Calculated properties

| Crystal | Space group | System | Functional | Remark | Result | measured |
|---|---|---|---|---|---|---|
| CsRbMg$_{2}$Bi$_{2}$ | P4mm | - | GGA-PBEsol | - | calculated largest E$_{g}$ near the Fermi energy 0.433 eV; calculated ε(lowest unoccupied) − ε(highest occupied) 0.433 eV | - |
| SrNbNO$_{2}$ | Ima2 | - | HSE | - | calculated largest E$_{g}$ near the Fermi energy 2.630 eV; calculated ε(lowest unoccupied) − ε(highest occupied) 2.630 eV | SrNbNO2 (alloy, I4/mcm): band gap = 1.9 eV (optical absorption edge) |
| CdPbI4 | C2/m, no. 12 | - | r²SCAN+rVV10 | - | calculated largest E$_{g}$ near the Fermi energy 2.377 eV; calculated ε(lowest unoccupied) − ε(highest occupied) 2.377 eV | - |
| SnZnSe$_{2}$ | Pmmn | neutral Sn-on-Zn antisite defect ($\mathrm{Sn_{Zn}}$), 32-site supercell | r²SCAN | - | calculated largest E$_{g}$ near the Fermi energy 0.341 eV; calculated ε(lowest unoccupied) − ε(highest occupied) 0.341 eV | - |
| Na$_{4}$BrI$_{3}$ | Pm-3m | - | HSE | - | calculated largest E$_{g}$ near the Fermi energy 4.806 eV; calculated ε(lowest unoccupied) − ε(highest occupied) 4.806 eV | - |
| Ca$_{4}$IrO$_{6}$ | R-3c | Ca-site Y ($\mathrm{Y_{Ca}}$) (8-fold site), 1 out of 16 | r²SCAN0 | - | calculated largest E$_{g}$ near the Fermi energy 2.638 eV; calculated ε(lowest unoccupied) − ε(highest occupied) 0.816 eV; total spin magnetic moment of the cell 3 Bohr magnetons; maximum site-projected spin moment 0.591 Bohr magnetons | - |
| Cu2ZnSnS4 | I-4 | Ga substituting for Cu (site 1 of 2), 1 in 10 | r²SCAN+SOC | - | calculated largest E$_{g}$ near the Fermi energy 0.414 eV; calculated ε(lowest unoccupied) − ε(highest occupied) 0.000 eV | - |
| Ga3PSb2 | R3 | In substituting for Ga (site 3 of 4), 1 in 24 | HSE | - | calculated largest E$_{g}$ near the Fermi energy 0.255 eV; calculated ε(lowest unoccupied) − ε(highest occupied) 0.255 eV | - |
| CaHfO3 | Imma | neutral O vacancy (3-fold site), 30-atom cell | HSE | - | calculated largest E$_{g}$ near the Fermi energy 3.380 eV; calculated ε(lowest unoccupied) − ε(highest occupied) 1.583 eV | - |
| InGa6P2As5 | Cm | neutral As-on-Ga antisite (site 1 of 6), 28-atom cell | mBEEF | - | calculated largest E$_{g}$ near the Fermi energy 0.303 eV; calculated ε(lowest unoccupied) − ε(highest occupied) 0.173 eV | - |
| Sr$_{2}$ZnAsBi | P2$_{1}$/m | - | HSE | - | calculated largest E$_{g}$ near the Fermi energy 0.644 eV; calculated ε(lowest unoccupied) − ε(highest occupied) 0.644 eV | - |
| rutile GeO$_{2}$ | P4$_{2}$/mnm | Ge-site Au ($\mathrm{Au_{Ge}}$), 1 out of 8 | GGA-PBEsol | doubtful | calculated largest E$_{g}$ near the Fermi energy 0.492 eV | undoped GeO2 (rutile, P42/mnm): optical gap = 5.35 eV (direct-allowed transition) |
| bridgmanite (MgSiO$_{3}$) | Pnma | Mg-site Hf ($\mathrm{Hf_{Mg}}$), 1 out of 8 | HSE | doubtful: the moment doesn't fit the electron count, so bands are partly filled on this k-mesh | calculated largest E$_{g}$ near the Fermi energy 6.179 eV; calculated ε(lowest unoccupied) − ε(highest occupied) 0.000 eV; total spin magnetic moment of the cell 1.25 Bohr magnetons; maximum site-projected spin moment 0.731 Bohr magnetons | undoped MgSiO3 (enstatite, Pbca): band gap = 8.8 eV (300 K, normal-incidence specular reflectance) |
| Li$_{3}$NbO$_{4}$ | I-43m | Nb-site Sr ($\mathrm{Sr_{Nb}}$), 1 out of 4 | HSE | doubtful | calculated largest E$_{g}$ near the Fermi energy 2.830 eV | - |
| InGaSe$_{2}$ | P-6m2 | Se-site S ($\mathrm{S_{Se}}$) (site 2 of 4), 1 out of 24 | HSE06+D3(BJ) | - | calculated largest E$_{g}$ near the Fermi energy 1.276 eV; calculated ε(lowest unoccupied) − ε(highest occupied) 1.276 eV | - |
| AlN | Fm-3m | Pd substituting for Al, 1 in 27 | r²SCAN+rVV10 | - | calculated largest E$_{g}$ near the Fermi energy 2.861 eV; calculated ε(lowest unoccupied) − ε(highest occupied) 0.000 eV | undoped AlN (wurtzite, P63mc): band gap = 6.2 eV (300 K, direct) |
| K5AuO2Te | P4/mmm | neutral Te-on-Au antisite, 36-atom cell | HSE | - | calculated largest E$_{g}$ near the Fermi energy 2.146 eV; calculated ε(lowest unoccupied) − ε(highest occupied) 0.000 eV; total spin magnetic moment of the cell 1 Bohr magnetons; maximum site-projected spin moment 0.237 Bohr magnetons | - |
| Rb2CaCl2I2 | I4/mmm | neutral Rb interstitial, 35-atom cell | HSE | - | calculated largest E$_{g}$ near the Fermi energy 4.975 eV; calculated ε(lowest unoccupied) − ε(highest occupied) 0.000 eV | - |
| wurtzite ZnS | - | - | LDA | - | calculated largest E$_{g}$ near the Fermi energy 1.981 eV; calculated ε(lowest unoccupied) − ε(highest occupied) 1.981 eV | band gap = 3.89 eV (2H) |
| Ba$_{3}$Sn$_{2}$O$_{7}$ | Cmmm | O-site S ($\mathrm{S_{O}}$) (site 4 of 4), 1 out of 14 | HSE | - | calculated largest E$_{g}$ near the Fermi energy 2.720 eV; calculated ε(lowest unoccupied) − ε(highest occupied) 2.720 eV | - |
| B-Nb2O5 | C2/c | Y substituting for Nb, 25% Y | DSH | doubtful | calculated largest E$_{g}$ near the Fermi energy 3.184 eV | undoped Nb2O5 (phase not stated): band gap = 3.49 eV (approximate) |
| MgZn$_{5}$S$_{5}$Se | P3m1 | neutral S-site vacancy ($\mathrm{V_{S}}$) (site 3 of 5), 36-site supercell | HSE | - | calculated largest E$_{g}$ near the Fermi energy 2.580 eV; calculated ε(lowest unoccupied) − ε(highest occupied) 2.580 eV | - |
| RbCl$_{2}$ | I4/mmm | neutral native Rb interstitial ($\mathrm{Rb_{i}}$), 30-site supercell | GGA-PBEsol | - | calculated largest E$_{g}$ near the Fermi energy 1.841 eV; calculated ε(lowest unoccupied) − ε(highest occupied) 0.000 eV | - |
| Zn$_{7}$S$_{5}$SeTe | R3m | neutral S-site vacancy ($\mathrm{V_{S}}$) (site 5 of 5), 42-site supercell | GGA-PBEsol | - | calculated largest E$_{g}$ near the Fermi energy 0.243 eV; calculated ε(lowest unoccupied) − ε(highest occupied) 0.243 eV | - |
| MgCd$_{5}$Te$_{6}$ | P2 | neutral Cd-on-Te antisite defect ($\mathrm{Cd_{Te}}$) (next to 4 Cd), 24-site supercell | HSE | - | calculated largest E$_{g}$ near the Fermi energy 0.295 eV; calculated ε(lowest unoccupied) − ε(highest occupied) 0.295 eV | - |
| Cs2MgI4 | I4/mmm | neutral Cs vacancy, 35-atom cell | GGA-PBEsol | - | calculated largest E$_{g}$ near the Fermi energy 2.742 eV; calculated ε(lowest unoccupied) − ε(highest occupied) 0.000 eV | - |
| InSiS$_{3}$ | P-31m | Si-site Al ($\mathrm{Al_{Si}}$), 1 out of 6 | CAM-B3LYP | - | calculated largest E$_{g}$ near the Fermi energy 3.586 eV; calculated ε(lowest unoccupied) − ε(highest occupied) 3.586 eV; total spin magnetic moment of the cell 1 Bohr magnetons; maximum site-projected spin moment 0.157 Bohr magnetons | - |
| Pb$_{3}$SnS$_{4}$ | P2$_{1}$/m | neutral Pb-site vacancy ($\mathrm{V_{Pb}}$) (site 3 of 3), 32-site supercell | mBEEF | - | calculated largest E$_{g}$ near the Fermi energy 0.670 eV; calculated ε(lowest unoccupied) − ε(highest occupied) 0.670 eV | - |
| chalcopyrite CdSnP2 | I-42d | - | HSE | - | calculated largest E$_{g}$ near the Fermi energy 1.221 eV; calculated ε(lowest unoccupied) − ε(highest occupied) 1.221 eV | band gap = 1.17 eV (chalcopyrite, direct, lowest interband transition A) |
| CaZnSbH | R3m | - | HSE | - | calculated largest E$_{g}$ near the Fermi energy 0.833 eV; calculated ε(lowest unoccupied) − ε(highest occupied) 0.833 eV | - |
| Cd$_{3}$Hg$_{2}$Te$_{5}$ | Cm | neutral Te-on-Hg antisite defect ($\mathrm{Te_{Hg}}$) (site 2 of 2), 30-site supercell | GGA-PBEsol | - | calculated largest E$_{g}$ near the Fermi energy 0.333 eV; calculated ε(lowest unoccupied) − ε(highest occupied) 0.333 eV | - |
| Li$_{2}$BaAs$_{2}$ | I4/mmm | neutral Li-site vacancy ($\mathrm{V_{Li}}$), 45-site supercell | HSE | - | calculated largest E$_{g}$ near the Fermi energy 0.642 eV; calculated ε(lowest unoccupied) − ε(highest occupied) 0.000 eV | - |